## HfTaSi<sub>4</sub> [F222]
PET-OMAD-S (machine-learned potential) results
remark: without LO-TO splitting
highest-frequency Γ mode without LO–TO splitting: 392 1/cm

## Mg4STe3 [P-4m2], +0.75% biaxial strain in the (001) plane
PBE results
remark: without LO-TO splitting
highest-frequency Γ mode without LO–TO splitting: 301 1/cm

## spinel CdCr2S4 [Fd-3m]
r2SCAN results
remark: without LO-TO splitting
highest-frequency Γ mode without LO–TO splitting: 387 1/cm
experimental value: highest zone-centre phonon 396 cm⁻¹ (cubic spinel, single crystal, Raman scattering)

## LiNbS3 [P4mm]
PBEsol results
remark: without LO-TO splitting
highest-frequency Γ mode without LO–TO splitting: 515 1/cm

## HfCo<sub>6</sub>Ge<sub>4</sub>Si<sub>2</sub> [P-6m2]
MACE-MPA-0 (machine-learned potential) results
remark: without LO-TO splitting
highest-frequency Γ mode without LO–TO splitting: 385 1/cm

## B2 NiAl
r2SCAN results
remark: without LO-TO splitting
highest-frequency Γ mode without LO–TO splitting: 311 1/cm

## theta-TaN [P-6m2], +1.2% uniaxial deformation along [0001]
r2SCAN results
remark: without LO-TO splitting
highest-frequency Γ mode without LO–TO splitting: 528 1/cm

## Ti [P6/mmm]
PBE results
remark: without LO-TO splitting
highest-frequency Γ mode without LO–TO splitting: 218 1/cm